{"compound": "Zn3Cr4O6F6", "space_group": "I-43m", "method": "PBE+U", "lattice constant a [Å]": 8.211}
{"compound": "ZnCo2Ge", "space_group": "Fm-3m", "method": "WC", "density of states within about 0.2 eV of the Fermi level [states/eV per atom]": 0.661, "mean Fermi velocity [10⁵ m/s]": 2.567, "largest spin moment on one atom [μB]": 0.000}
{"compound": "copper aluminum iodide (CuAlI₄)", "system": "two-dimensional crystal, both in-plane lattice constants changed by +1%", "method": "GLLB-SC", "mean electron mass [m_e]": 0.57}
{"compound": "AlB₃N₄", "space_group": "Imm2", "system": "4.5 GPa", "method": "PBE+D3(BJ)", "calculated band gap [eV]": 2.96}
{"compound": "In5Al2PAs6", "space_group": "Imm2", "method": "DFT-PBE", "calculated smallest direct gap [eV]": 0.310}
{"compound": "CCdO₃", "space_group": "R3̄c", "system": "lattice fixed to that of MgCO₃", "method": "GLLB-SC", "calculated band gap [eV]": 6.27}
{"compound": "mercury zinc bromide (HgZnBr₄)", "system": "two-dimensional crystal, lattice fixed to that of CdZnBr₄", "method": "DFT-PBEsol", "mean distance to the nearest neighbour [Å]": 2.636, "height between the outermost atoms [Å]": 3.151, "mean distance from the Hg site to its 6 nearest neighbours [Å]": 2.786}
{"compound": "lanthanum yttrium lutetium oxide (LaYLu₂O₆)", "space_group": "Pm", "system": "under uniaxial strain of -1% in the [100] direction", "method": "DFT-PBEsol", "remark": "doubtful", "hole mass (harmonic mean over directions) [m_e]": 1.095}
{"compound": "CCrNTi", "space_group": "P4/mmm", "system": "-3% strain along the [100] axis, no transverse cell relaxation", "method": "DFT-PBEsol", "remark": "not the ground state", "calculated band gap [eV]": 0.00}
{"compound": "indium gallium aluminum oxide (In₂GaAlO₄)", "space_group": "P312", "method": "DFT-PBEsol", "volume [Å³/atom]": 12.2}
{"compound": "tungsten vanadium oxide (WVO₄)", "space_group": "Cmmm", "method": "WC", "density of states within about 0.2 eV of the Fermi level [states/eV per atom]": 0.499, "spin polarisation near the Fermi level [%]": 33.81, "largest spin moment on one atom [μB]": 1.468}
{"compound": "LuLaTe6", "space_group": "Amm2", "system": "-1.2% uniaxial strain along [100]", "method": "vdW-DF-C09", "calculated band gap [eV]": 0.00}
{"compound": "hafnium tantalum niobium silicide (HfTa₂NbSi₄)", "space_group": "Pmm2", "method": "DFT-PBE", "volume [Å³/atom]": 16.5}
{"compound": "magnesium zinc oxide (MgZnO₂)", "space_group": "P4̄m2", "system": "-2% (001) biaxial strain", "method": "DFT (LDA)", "volume [Å³/atom]": 11.2}
{"compound": "TaAlCo6", "space_group": "P-6m2", "method": "DFT-r2SCAN", "net moment [μB/atom]": 0.81}
{"compound": "MnVSb2", "space_group": "P-3m1", "method": "DFT (LDA)", "remark": "doubtful: it includes the strain energy of another functional's geometry", "energy of formation [eV/atom]": 0.12}
{"compound": "Au₂BrO₃", "space_group": "R3̄m", "method": "SevenNet-0 (machine-learned potential)", "volume [Å³/atom]": 16.7}
{"compound": "copper lead oxide (Cu₂PbO₂)", "space_group": "C2/c", "method": "DFT-PBE", "lattice constant a [Å]": 8.267, "lattice constant b [Å]": 8.443, "lattice constant c [Å]": 6.109, "density [g/cm³]": 7.745, "mean distance to the nearest neighbour [Å]": 1.960, "β of the conventional cell [°]": 132.5, "experimental value": "a = 8.223, b = 8.289, c = 6.015 Å (diffraction, on the paper's own axes)"}
{"compound": "rock-salt CTi", "system": "6 GPa", "method": "PET-OMat-S (machine-learned potential)", "volume [Å³/atom]": 10.0, "experimental value": "CTi (Fm-3m) at ambient pressure: volume 10.13 Å³/atom (diffraction)"}
{"compound": "cesium cobalt bromide (Cs₃CoBr₅)", "space_group": "I4/mcm", "method": "DFT-HSE06", "largest spin moment on one atom [μB]": 2.617}
{"compound": "hafnium molybdenum oxide (HfMoO₅)", "space_group": "Pm", "method": "DFT-PBE", "calculated band gap [eV]": 0.72}
{"compound": "InGa2P3", "space_group": "Imm2", "system": "at 1 GPa", "method": "PET-MAD-S 1.6 (machine-learned potential)", "volume [Å³/atom]": 21.6}
{"compound": "HfNbTi2O8", "space_group": "Pm", "system": "+3.6% shear strain between [100] and [010]", "method": "DFT-PBEsol", "net moment [μB/atom]": 0.05}
{"compound": "CsAu", "space_group": "Pm-3m", "method": "DFT (LDA)", "remark": "without LO-TO splitting", "top optical phonon [cm-1]": 68}